Calculated properties

r²SCAN-L run on CdI2-type silicon disulfide finished: electron effective mass m* = 0.41 m_0
vdW-DF2 run on TiTe3 (space group P4/mmm) finished: net magnetization = 0.5 μB/atom
PBEsol run on Ru6In5Sn (space group Cmmm) finished: mean density of states in a window of roughly ±0.4 eV centred on E_F = 0.975 states/eV per atom
WC run on trigonal SbAl₃N₂P₂ (space group P3m1) finished: mean density of states in a window of roughly ±0.2 eV centred on E_F = 0.186 states/eV per atom
PBEsol run on monoclinic HfZrCo₂B₆ (space group C2/m), at the lattice parameters of HfTiCo₂B₆ finished: mean density of states in a window of roughly ±0.4 eV centred on E_F = 0.236 states/eV per atom
PBEsol run on orthorhombic Mg₃STe₂ (space group Imm2) (remark: without LO-TO splitting) finished: highest optical phonon frequency at Γ = 326 cm⁻¹
WC run on trigonal diiron silicide (space group P3̄m1), +1.6% [0001] uniaxial strain finished: net magnetization = 0.7 μB/atom
r2SCAN run on rhombohedral Al₇Sb₅As₂ (space group R3m) finished: formation enthalpy = -0.3 eV per atom
r2SCAN run on monoclinic Ta₂Nb₂CN₃ (space group Cm) finished: calculated bandgap = 0.0 eV
PBEsol run on rhombohedral K₃TeO₃F₃ (space group R3) finished: electron effective mass m* = 0.77 m_0
MS2 run on hexagonal titanium nitride (space group P6̄m2) finished: atomic volume = 10 A^3/atom [expt.: TiN (Fm-3m): volume 9.51 Å³/atom (diffraction)]
WC run on SnTe (space group P63/mmc), started as wurtzite finished: calculated direct band gap = 0.406 eV [expt.: SnTe (rock salt, Fm-3m): band gap 0.18 eV]
PBEsol+SOC run on cubic Sr₂RuAlO₆ (space group Fm3̄m), (001) biaxial strain, ε = +2% (remark: not the ground state) finished: net magnetization = 0.3 μB/atom
r2SCAN run on orthorhombic gold (space group Cmcm) finished: density = 18.58 g/cm^3, cell length c = 4.845 Å [expt.: Au (Fm-3m): density 19.32 g/cm³ (cast)]
r2SCAN run on cubic vanadium disulfide (space group Fd3̄m) finished: formation enthalpy = -1.0 eV per atom
r2SCAN run on rhombohedral In₆GaAs₇ (space group R3), at the lattice parameters of In₆GaP₇ finished: bulk modulus K = 93 GPa